First-principles data

[DFT (r2SCAN)] orthorhombic ScSi3N5 (Pnma, orthorhombic): volume = 11 Å³ per atom
[DFT (r2SCAN)] orthorhombic TcRu3 (Pmma, orthorhombic): volume = 14 Å³ per atom
[DFT (r2SCAN)] Sr2YBiSe5 (C2): volume = 31 Å³ per atom
[r2SCAN+U+rVV10] CrRuF8 (P-1): volume = 12 Å³ per atom
[r2SCAN+rVV10] rhombohedral TeO3 (R-3, rhombohedral): volume = 14 Å³ per atom; vs experimental value: TeO3 (R-3c): volume 11.35 Å³/atom (diffraction)
[DFT (r2SCAN)] Hf3MoN6 (Ibca): volume = 12 Å³ per atom
[r2SCAN+rVV10] tetragonal PtO(SeO4) (I-4, tetragonal): volume = 12 Å³ per atom
[DFT (r2SCAN)] orthorhombic HfNbCu2 (Pccm, orthorhombic), no spin: volume = 16 Å³ per atom
[DFT (r2SCAN)] Mg3HfO5 (P-1): volume = 10 Å³ per atom
[DFT (r2SCAN)] tetragonal Nb2CrC3 (I4/mmm, tetragonal): volume = 11 Å³ per atom
[r2SCAN+rVV10] ZnSbCl7 (C2/m): volume = 25 Å³ per atom
[DFT (r2SCAN)] Sr2DyOsO6 (C2/m): volume = 14 Å³ per atom